At the r²SCAN+rVV10 level, Mg6O6S (space group P2) shows a net spin moment of 0.0 Bohr magnetons per atom.
According to HSE06, on r²SCAN's cells, Li$_3$ScO$_3$ (space group Pm-3m) has a pressure coefficient of the HSE06 band gap of -8.5 meV per GPa and a dE_g/d(ln V) (HSE06) of 1.06 eV.
At the DFT-PBE level, Li2FeCrO4 (space group Imma) shows a largest atomic magnetic moment of 3.63 Bohr magnetons, a net magnetization of 0.00 T and an energy of the lowest non-ferromagnetic order relative to the ferromagnetic state of -64 meV per magnetic atom.
According to r²SCAN+rVV10, Sr$_2$RhH$_5$ (space group Pmn2$_1$) has an average volume per atom of 14 A^3/atom.
According to DFT-r2SCAN, PaCo$_2$Ge$_2$ (space group I4/mmm) has a computed energy gap of 0.0 eV.
According to DFT-r2SCAN, Rb2K8O5 (space group I4/m) has a mass density of 2.79 g cm⁻³, an E$_{hull}$ (compound itself excluded from the hull) of 5 meV per atom and an E$_{coh}$ of 2.64 eV/atom.
According to r²SCAN+D4, 1T-TiTe$_2$ (space group P-3m1) has a mass density of 6.06 g cm⁻³, an E$_{hull}$ (compound itself excluded from the hull) of -35 meV per atom and a DOS(E$_F$) of 0.41 per eV per atom. In experiments on it, the density is 6.24 g/cm³.
According to HSEsol, K₂HgSnTe₄ (space group I4̄2m, No. 121) has a ΔH$_f$ of -0.7 eV/atom.
At the r²SCAN+rVV10 level, RhTeBr (space group P2/m) shows a ΔH$_f$ of -0.3 eV/atom.
According to DFT-r2SCAN, wurtzite ZnS (space group P6$_3$mc) has an average volume per atom of 20 A^3/atom. In experiments on ZnS (P63mc), the volume is 19.81 Å³/atom (diffraction).
At the r²SCAN+U level, WOCl$_2$ (space group P4$_2$/mnm) shows a ΔH$_f$ of -1.4 eV/atom. Experimentally, WOCl2 (phase not stated) has a formation enthalpy of -648 kJ/mol, or -1.68 eV/atom (298 K).
According to DFT-r2SCAN, CaCo$_2$Si$_2$ (space group I4/mmm) has an average volume per atom of 15 A^3/atom.
According to DFT-r2SCAN, Sc$_2$IrGa$_8$ (space group P4/mmm) (non-spin-polarized) has an average volume per atom of 17 A^3/atom.
At the DFT-PBE level, YRh$_5$ (space group F-43m) shows a ΔH$_f$ of -0.2 eV/atom.
According to DFT-PBE, CsHg$_4$Bi$_3$ (space group P4/mmm) has an average volume per atom of 35 A^3/atom.
According to DFT-r2SCAN, YPtSi (space group Pnma) has a shear modulus G of 68 GPa and an elastic modulus of 176 GPa.
According to r²SCAN+U, Cs$_2$RbVCl$_6$ (space group Fm-3m) has a mass density of 3.11 g cm⁻³.
At the r²SCAN+rVV10 level, ordered Rb₀.₂₅K₀.₇₅Cl (space group Im3̄m, No. 229) shows a net spin moment of 0.0 Bohr magnetons per atom.
According to DFT-r2SCAN, DyS (space group Fm-3m) has a ΔH$_f$ of -2.3 eV/atom.
According to DFT-r2SCAN, YAuSn (space group P6$_3$mc) has a mass density of 9.51 g cm⁻³, an E$_{hull}$ (compound itself excluded from the hull) of 51 meV per atom, an E$_{coh}$ of 4.51 eV/atom and a DOS(E$_F$) of 0.12 per eV per atom.
According to DFT-r2SCAN, Ca$_2$Au$_2$In (space group P4/mbm) has a shear modulus G of 19 GPa and an elastic modulus of 52 GPa.
According to r²SCAN+rVV10, CsTl$_2$BiBr$_6$ (space group P2$_1$/c) has a ΔH$_f$ of -1.1 eV/atom.
According to r²SCAN+rVV10, Nb$_2$SeI$_6$ (space group C2/c) has a ΔH$_f$ of -0.6 eV/atom.
According to DFT-r2SCAN, MnPtGe$_2$O$_6$ (space group Cmmm) has a ΔH$_f$ of -1.5 eV/atom.